{"formula": "I₂Br", "sg": "C2", "case": "+2% uniaxial strain along [010]", "xc": "rVV10", "E_strained − E_unstrained [meV atom⁻¹]": 0.111, "uniaxial normal stress (compression negative) [GPa]": 0.049}
{"formula": "Lu₂SiO₅", "sg": "I4₁/amd", "xc": "GGA-PBEsol", "calculated minimum direct band gap [eV]": 3.102, "observed": "Lu2SiO5 (C2/c): optical gap = 6.6 eV (8 K)"}
{"formula": "CuLu3Sb2Te2", "sg": "P-4m2", "xc": "HSE", "heat of formation [eV per atom]": -0.79}
{"formula": "vacancy-ordered double perovskite Cs₂PbCl₆", "sg": "Fm3̄m", "case": "on the lattice of Cs2GeCl6", "xc": "GW (G₀W₀@r²SCAN)", "calculated minimum direct band gap [eV]": 3.559}
{"formula": "LuNbS₄", "sg": "C2/c", "xc": "SevenNet-l3i5 (machine-learned potential)", "Hill shear modulus [GPa]": 27.36, "VRH Young's modulus [GPa]": 72.56, "Poisson's ratio (Hill)": 0.326, "polycrystalline longitudinal elastic wave velocity v_l [km/s]": 4.533, "speed of sound (shear waves, polycrystal) [km/s]": 2.302, "θ_D from elastic constants [K]": 277.4}
{"formula": "LiKHgTe", "sg": "F4̄3m", "xc": "mBJ", "electron band mass [m0]": 0.36}
{"formula": "PtCo₄Pd", "sg": "P2/m", "case": "on the lattice of MnCo4Pd", "xc": "PET-OMat-S (machine-learned potential)", "remark": "without LO-TO splitting", "highest phonon wavenumber at q = 0 (without LO–TO splitting) [cm-1]": 299}
{"formula": "Ti₂Se", "sg": "P6₃/mmc", "case": "-2.4% biaxial strain in the (0001) plane", "xc": "HSE", "mean atomic volume [Å³ per atom]": 16.6, "observed": "unstrained Ti2Se (Pnnm): volume = 16.46 Å³/atom (diffraction)"}
{"formula": "RhAsTe", "sg": "P2₁3", "case": "on the lattice of RhAsSe", "xc": "r²SCAN", "average nearest-neighbor distance ⟨d_NN⟩ [Å]": 2.460, "mean distance d_avg of the 4 nearest atoms from the Te site [Å]": 2.542}
{"formula": "Nb₄Co", "sg": "I4/m", "xc": "SOGGA11", "DOS near E_F (about ±0.2 eV) [states/eV per atom]": 0.935}
{"formula": "MgTaIr₂", "sg": "I4/mmm", "xc": "r²SCAN+SOC", "mean atomic volume [Å³ per atom]": 15.4}
{"formula": "Zn₃MoO₆", "sg": "R3̄", "xc": "PET-OMat-S (machine-learned potential)", "lowest optical phonon frequency at Γ (imaginary shown as negative) [cm-1]": -82.56}
{"formula": "CoAuSn₄", "sg": "P4/mmm", "xc": "r²SCAN", "DOS near E_F (about ±0.4 eV) [states/eV per atom]": 0.473}
{"formula": "Sc₃Pt₂Mg", "sg": "P4/mmm", "xc": "MACE-MPA-0 (machine-learned potential)", "Hill shear modulus [GPa]": 30.74, "VRH Young's modulus [GPa]": 80.40, "stiffness matrix element C11 [GPa]": 128.8, "stiffness matrix element C12 [GPa]": 81.39, "stiffness matrix element C13 [GPa]": 58.59, "stiffness matrix element C33 [GPa]": 60.10}
{"formula": "beta-W", "case": "-0.75% biaxial strain in the (001) plane", "xc": "PET-OMat-S (machine-learned potential)", "remark": "without LO-TO splitting", "highest phonon wavenumber at q = 0 (without LO–TO splitting) [cm-1]": 245}
{"formula": "Ba5SSe4", "sg": "Immm", "xc": "PET-OMAD-S (machine-learned potential)", "heat of formation [eV per atom]": -2.04}
{"formula": "V₂NAs", "sg": "P6₃/mmc", "xc": "r²SCAN", "cell parameter a [Å]": 3.079, "unit cell dimension c [Å]": 11.32, "mass per unit volume [g cm⁻³]": 6.815, "average nearest-neighbor distance ⟨d_NN⟩ [Å]": 2.167}
{"formula": "Ca₂Co₃Au", "sg": "R3̄m", "case": "+1% biaxial strain in the (10-10) plane", "xc": "r²SCAN+rVV10", "net spin moment [Bohr magnetons per atom]": 0.67}
{"formula": "Ag₂TlBiCl₆", "sg": "R3", "xc": "GGA-PBEsol", "static dielectric constant ε_0": 14.0}
{"formula": "ZrSe", "sg": "P4/nmm", "xc": "optB88-vdW", "DOS near E_F (about ±0.4 eV) [states/eV per atom]": 0.614}
{"formula": "A15 V₃Au", "case": "-1.2% biaxial strain in the (001) plane", "xc": "PBEsol+SOC", "remark": "doubtful: the average over energy may be far from the value at the Fermi level itself, and can even change the other way", "DOS near E_F (about ±0.2 eV) [states/eV per atom]": 1.755}
{"formula": "ordered Mg₀.₅Hg₀.₅O", "sg": "R3̄m", "xc": "LAK", "direction-averaged hole mass m_h (harmonic mean) [m0]": 1.394}
{"formula": "NaHfS2", "sg": "R-3m", "xc": "GGA-PBEsol", "remark": "without LO-TO splitting", "highest phonon wavenumber at q = 0 (without LO–TO splitting) [cm-1]": 331}
{"formula": "Rb₃CrO₃F₃", "sg": "R3", "xc": "HSE", "calculated minimum direct band gap [eV]": 4.152}
{"formula": "BeCd2ZnS4", "sg": "R3m", "xc": "r²SCAN", "cell parameter a [Å]": 3.868, "unit cell dimension c [Å]": 38.94, "mass per unit volume [g cm⁻³]": 4.219, "average nearest-neighbor distance ⟨d_NN⟩ [Å]": 2.325, "d_min(Be–first shell) [Å]": 2.063, "maximum distance from Be to its first-shell neighbors [Å]": 2.315}
{"formula": "ordered Hf₀.₅Zr₀.₂₅Ti₀.₂₅O₂", "sg": "Imm2", "xc": "HSE", "mean atomic volume [Å³ per atom]": 12.0}
{"formula": "VPt2Se4Te2", "sg": "C2/m", "xc": "optPBE-vdW", "DOS near E_F (about ±0.2 eV) [states/eV per atom]": 0.578, "spin polarization near the Fermi level [%]": 65.08, "maximum local spin moment [μ_B]": 1.567}
{"formula": "ordered Cd₀.₅Hg₀.₅Se", "sg": "Cm", "case": "+1.5% biaxial strain in the (001) plane", "xc": "r²SCAN", "remark": "without LO-TO splitting", "highest phonon wavenumber at q = 0 (without LO–TO splitting) [cm-1]": 177}
{"formula": "Al₂O₃", "sg": "C2/m", "xc": "GGA-PBEsol", "mean atomic volume [Å³ per atom]": 9.1, "observed": "Al2O3 (R-3c): volume = 8.47 Å³/atom (diffraction)"}
{"formula": "TiWS₂Te₂", "sg": "P6̄m2", "xc": "rVV10", "remark": "without LO-TO splitting", "highest phonon wavenumber at q = 0 (without LO–TO splitting) [cm-1]": 345}
{"formula": "MgYSn2", "sg": "P4/mmm", "case": "+2.25% shear strain between [001] and [110]", "xc": "PET-OMat-S (machine-learned potential)", "E_strained − E_unstrained [meV atom⁻¹]": 0.955, "shearing stress [GPa]": 0.542}
{"formula": "Na₂KAt₃", "sg": "P3̄m1", "xc": "r²SCAN+SOC", "direction-averaged hole mass m_h (harmonic mean) [m0]": 0.530}